Simulation summary

Compound	Symmetry	Case	Method	Curie temperature TC by total-energy mapping [K]	lab value
calcite-type vanadium(III) borate	-	transition: Curie	r2SCAN+U fit to orders, Monte Carlo	57	Curie temperature = 32 K (roughly)
manganese iron gallium oxide (MnFeGaO4)	Imma	transition: Curie	r2SCAN fit to orders, Monte Carlo	470	MnFeGaO4 (spinel, Fd-3m): Curie temperature = 223 K